First-principles data

Co3Cu2Ni (space group C2/m) | PBEsol+DMFT | largest screened d-shell local moment in the paramagnetic phase 0.984 μB | largest instantaneous d-shell moment m_inst 1.643 μB | quasiparticle mass enhancement factor m*/m_b 2.544
Y2PbC (space group P63/mmc) | PBEsol | average DOS within approximately ±0.2 eV of the Fermi level 0.421 states/eV per atom | Voigt–Reuss–Hill shear modulus 48.98 GPa | E_VRH 121.9 GPa | elastic modulus C11 153.3 GPa | elastic modulus C12 49.26 GPa | elastic modulus C13 40.93 GPa
WPt3 (space group P63/mmc) | WC (remark: doubtful: it includes the strain energy of another functional's geometry) | enthalpy of formation -0.24 eV per atom
Cu2CdSnS2Se2 (space group Amm2) | optB88-vdW (remark: doubtful: it includes the strain energy of another functional's geometry) | total-energy difference E − E(ordered Fmm2) -0.554 meV atom⁻¹
In2B3P2Sb3 (space group R3m) | HSE06 | computed E_gap 0.00 eV
Ga3Al3N4P2 (space group P3m1) | PBEsol | reflectance at 589 nm 22.80 % | refractive index at 589 nm 2.825 | imaginary refractive index (589 nm) 0.086 | refractive index at 193 nm 2.207 | imaginary refractive index (193 nm) 2.060
Ga5Al3P8 (space group R3m) | PET-OMAD-S (machine-learned potential) | bulk modulus B_0 80 GPa
YBrClI (space group P-1) | PBEsol | CBM effective mass 1.32 m0
HgCd3S3Te (space group P3m1), on the lattice of HgMg3S3Te | ωB97X | computed lowest direct bandgap 4.456 eV
Zr3Sn (space group P63/mmc) | PET-OMat-S (machine-learned potential) | enthalpy of formation -0.36 eV per atom
Se (space group R-3m), pressurized to 8 GPa | r²SCAN+D3(BJ) | volume 21.3 Å³ per atom [experiment: Se (P21/c) at ambient pressure: volume = 28.47 Å³/atom (173 K, diffraction)]
TiRu2Si (space group Fm-3m), uniaxial strain ∥ [110]: +1% | optB88-vdW | computed E_gap 0.00 eV [experiment: unstrained TiRu2Si (Fm-3m): band gap = 0.24 eV (polycrystal)]
KVSe2 (space group P63/mmc), keeping the KNbSe2 lattice | SG4 | bulk modulus B_0 45 GPa
Ge2H12Ga2N2 (space group P21/c) | HISS | computed lowest direct bandgap 5.136 eV | reciprocal of the direction-averaged inverse hole effective mass 1.358 m0
MgInSnP (space group P4mm) | PBEsol | elastic modulus C44 -11.28 GPa
MgSn3O4 (space group I4mm), shear strain of +2.4% between the [110] and [001] directions | LDA | computed lowest direct bandgap 1.665 eV
CaNi2As2 (space group P4/nmm) | TM (remark: doubtful: the k-mesh, or the interpolation on it, may be too coarse) | average DOS within approximately ±0.2 eV of the Fermi level 0.619 states/eV per atom
HfZr2N (space group Cmmm) | PBEsol | average DOS within approximately ±0.2 eV of the Fermi level 0.503 states/eV per atom | mean Fermi velocity ⟨v_F⟩ 4.068 10⁵ m/s | Voigt–Reuss–Hill shear modulus 59.66 GPa | E_VRH 155.0 GPa | isotropic Poisson ratio (VRH) 0.299 | longitudinal sound speed in the polycrystalline material 4.809 km s⁻¹
PbMgSn2Se4 (space group Cmmm) | HSE06 | computed E_gap 0.00 eV
BeCd3Zn6S10 (space group Pm) | r2SCAN | reciprocal of the direction-averaged inverse hole effective mass 0.638 m0
C12H14N4O2 (space group P21/c), pressurized to 3 GPa | r²SCANh | computed E_gap 3.95 eV
AlCo3 (space group Pm-3m) | PBEsol (remark: doubtful) | theoretical density 7.697 g cm⁻³ | mean nearest-neighbour distance 2.496 Å | ⟨d_NN⟩ (Al site, 12-fold coordination) 2.496 Å
FeRhPd2 (space group P4/mmm) | PBEsol | longitudinal sound speed in the polycrystalline material 5.546 km s⁻¹ | transverse sound velocity v_t of the polycrystalline aggregate 2.914 km s⁻¹ | Debye temperature from elastic constants 405.4 K
LaBiO4 (space group C2/c), -1% uniaxial strain along [010] | MACE-MPA-0 (machine-learned potential) | volume 15.2 Å³ per atom